{"formula": "C₄N₆", "sg": "Cmce, No. 64", "case": "at a pressure of 4 GPa", "xc": "r²SCAN+D3(BJ)", "lowest optical-branch frequency at the BZ center (negative for an imaginary mode) [cm-1]": 89.41}
{"formula": "RuW₃CN₃", "sg": "Amm2, No. 38", "xc": "HSE06", "calculated Eg [eV]": 0.00}
{"formula": "HfSn₂O₆", "sg": "P3̄1m, No. 162", "case": "cell parameters taken from HfPt₂O₆", "xc": "mBJ", "calculated Eg [eV]": 5.34}
{"formula": "Cs3Li2I5", "sg": "Imm2", "xc": "r2SCAN", "ΔHf [eV/atom]": -1.75}
{"formula": "Ti₃Ni₂Au₃", "sg": "P6̄2m, No. 189", "xc": "PBEsol", "D(E) averaged from about 0.2 eV below to about 0.2 eV above EF [states/eV per atom]": 0.810, "Voigt–Reuss–Hill shear modulus [GPa]": 64.89, "aggregate Young's modulus Y (VRH) [GPa]": 173.0, "C11 [GPa]": 289.6, "C12 [GPa]": 134.6, "C13 [GPa]": 128.2}
{"formula": "Ag3SeF", "sg": "R3", "xc": "r2SCAN", "remark": "doubtful", "one-third of the trace of the high-frequency dielectric tensor": 7.585, "zero-frequency electronic refractive index (directional average)": 2.754}
{"formula": "Cr₃Al", "sg": "Pm3̄n, No. 223", "xc": "SCAN", "D(E) averaged from about 0.2 eV below to about 0.2 eV above EF [states/eV per atom]": 0.693}
{"formula": "TaNb₂VN₄", "sg": "P3m1, No. 156", "xc": "PET-MAD-S 1.6 (machine-learned potential)", "remark": "without LO-TO splitting", "top zone-centre optical mode [cm-1]": 715}
{"formula": "Li₇O₂I₃", "sg": "I4/mmm, No. 139", "xc": "PBEsol", "C13 [GPa]": 17.24, "C33 [GPa]": 29.61, "C44 [GPa]": 19.99, "Voigt-Reuss-Hill Poisson ratio ν_VRH": 0.211, "isotropic aggregate VP [km s⁻¹]": 3.744, "S-wave velocity of the polycrystalline material [km s⁻¹]": 2.267}
{"formula": "ordered Si₀.₅Ge₀.₂₅Sn₀.₂₅", "sg": "P4̄m2, No. 115", "xc": "PBEsol", "remark": "without LO-TO splitting", "top zone-centre optical mode [cm-1]": 371}
{"formula": "La₂Ag₃NiAl₂", "sg": "P3m1, No. 156", "case": "cell parameters taken from La₂Pd₃NiAl₂", "xc": "OFR2", "D(E) averaged from about 0.2 eV below to about 0.2 eV above EF [states/eV per atom]": 0.806}
{"formula": "Pd", "sg": "Fm3̄m, No. 225", "case": "-0.8% strain applied along the [111] axis", "xc": "BLYP", "V/N [Å³/atom]": 16.2, "measured": "unstrained Pd (Fm-3m): volume = 14.75 Å³/atom (diffraction)"}
{"formula": "Sr₂MnO₃", "sg": "Immm, No. 71", "case": "+0.5% strain applied along the [010] axis", "xc": "r2SCAN", "remark": "without LO-TO splitting", "top zone-centre optical mode [cm-1]": 520}
{"formula": "ordered In₀.₂Ga₀.₈P₀.₆Sb₀.₄", "sg": "R3m, No. 160", "xc": "r2SCAN", "remark": "doubtful", "lowest optical-branch frequency at the BZ center (negative for an imaginary mode) [cm-1]": 39.33}
{"formula": "W3MoSe2Te6", "sg": "P3m1", "case": "+2.4% uniaxial strain along [1-100]", "xc": "r²SCANh", "calculated Eg [eV]": 0.52}
{"formula": "TiNb3B4", "sg": "Cm", "xc": "PBEsol", "V/N [Å³/atom]": 11.0}
{"formula": "W₂P₃", "sg": "P6̄m2, No. 187", "xc": "HSE06", "D(E) averaged from about 0.2 eV below to about 0.2 eV above EF [states/eV per atom]": 0.176, "Voigt–Reuss–Hill shear modulus [GPa]": 110.5, "aggregate Young's modulus Y (VRH) [GPa]": 281.2, "C11 [GPa]": 303.3, "C12 [GPa]": 95.26, "C13 [GPa]": 159.8}
{"formula": "ordered HgS₀.₂₅Se₀.₂₅Te₀.₅", "sg": "R3̄m, No. 166", "case": "at a pressure of 1.5 GPa", "xc": "PBEsol", "remark": "without LO-TO splitting", "top zone-centre optical mode [cm-1]": 176}
{"formula": "orthorhombic perovskite KNbO₃", "xc": "r2SCAN", "lattice parameter along the a axis [Å]": 3.966, "b-axis length [Å]": 5.715, "c-axis lattice parameter [Å]": 5.741, "mass per unit volume [g/cm^3]": 4.594, "average nearest-neighbor distance ⟨dNN⟩ [Å]": 2.071, "distance from potassium to the closest atom in its first coordination shell [Å]": 2.742, "measured": "a = 4.007 Å (perovskite, on the paper's own axes), density = 4.64 g/cm³ (298 K)"}
{"formula": "RbLi2CuS2", "sg": "I4/mmm", "xc": "DD-r²SCANH", "calculated Eg [eV]": 4.87}
{"formula": "Be₅Pt", "sg": "F4̄3m, No. 216", "case": "under biaxial strain of -3.6% in the (001) plane, other dimensions fixed", "xc": "r2SCAN", "average nearest-neighbor distance ⟨dNN⟩ [Å]": 2.143, "distance from beryllium to the closest atom in its first coordination shell [Å]": 2.018, "maximum distance from Be to its first-shell neighbors [Å]": 2.521}
{"formula": "In2TeSe", "sg": "Cm", "case": "+2% uniaxial strain along [010]", "xc": "HSE06+D3", "lattice parameter along the a axis [Å]": 11.66, "b-axis length [Å]": 4.305, "c-axis lattice parameter [Å]": 5.250, "mass per unit volume [g/cm^3]": 5.787, "average nearest-neighbor distance ⟨dNN⟩ [Å]": 2.728, "distance from indium to the closest atom in its first coordination shell [Å]": 2.678}
{"formula": "TiAg₂Al", "sg": "Fm3̄m, No. 225", "xc": "HSE06", "lowest optical-branch frequency at the BZ center (negative for an imaginary mode) [cm-1]": 114.9}
{"formula": "SiSSe", "sg": "Ima2, No. 46", "case": "+2% isotropic strain within the (010) plane", "xc": "HSE06+BSE", "Eb (lowest direct exciton) [eV]": 1.105, "n(589 nm) with excitonic effects": 2.243}